Ca3In2As4 in C2/m, no. 12 / LDA / volume 24.0 Å³/atom
ditantalum boride in I4/mcm, no. 140, (001) plane strained biaxially by +4.5% / PBEsol / volume 14.2 Å³/atom [expt.: unstrained Ta2B (I4/mcm): volume = 13.56 Å³/atom (diffraction)]
Ti4PbSiN2 in P-6m2, no. 187 / r2SCAN / DOS within ~0.2 eV of EF 0.647 states/eV per atom / polycrystalline shear modulus in the Voigt-Reuss-Hill approximation 80.67 GPa / E_VRH 206.8 GPa / C11 245.8 GPa / C12 103.9 GPa / C13 112.3 GPa
Sc2AlSe in R3m, no. 160 / r2SCAN / mass per unit volume 3.796 g cm⁻³ / average nearest-neighbor distance 2.752 Å / lattice constant a 3.589 Å / c lattice constant 23.04 Å / mean bond length between the Al site and its 6 nearest neighbours 2.972 Å